MgSiO3(100) surface (C2/m, no. 12), film thickness 15.5 Å
functional: HSE06@PBE
VBM depth below vacuum: 7.93 eV

Ni
functional: DFT-PBE
V/N: 10.9 Å³ per atom
lab value: volume = 10.94 Å³/atom (293 K, diffraction)

Sn2Ge5Si5 (P1), neutral Si-on-Sn antisite (site 2 of 2), 36-atom cell, from the pure elements
functional: PW91
remark: doubtful: it includes the strain energy of another functional's geometry
formation energy: -0.69 eV

TiNbO4 (Cmmm)
functional: DFT-PBEsol
heat of formation: -2.89 eV/atom

ThHf3Pd12 (P-3m1, no. 164)
functional: MACE-MPA-0 (machine-learned potential)
bulk elastic modulus: 177 GPa

MnCoNi2B2 (Fmm2, no. 42)
functional: DFT-PBEsol
heat of formation: -0.32 eV/atom

Na2LiRh3O6 (C2/m, no. 12), Rh_Na[0] defect, 36-atom supercell, elemental reference states
functional: r2SCAN+D3(BJ)
remark: doubtful: it includes the strain energy of another functional's geometry
formation energy: 4.89 eV

NaAgCl2 (P4/mmm, no. 123)
functional: DFT-PBEsol
electron band mass: 0.29 m₀

SnGeSb2Se2Te3 (Cm), (010) surface, 5.9 Å film
functional: rev-vdW-DF2
EA: 3.81 eV

Sn5C4Ge (R3m, no. 160)
functional: r2SCAN+D3(BJ)+SOC
DOS within ~0.2 eV of EF: 0.113 states/eV per atom

SiSn(100) surface (Imm2, no. 44), 6.3 Å slab, dangling bonds saturated with H
functional: DFT-PBEsol
EA: 3.35 eV

HfNbSe4 (P2/m, no. 10), ultrathin sheet, 2-layer-thick film
functional: DFT-PBEsol
DOS within ~0.2 eV of EF: 0.415 states/eV per atom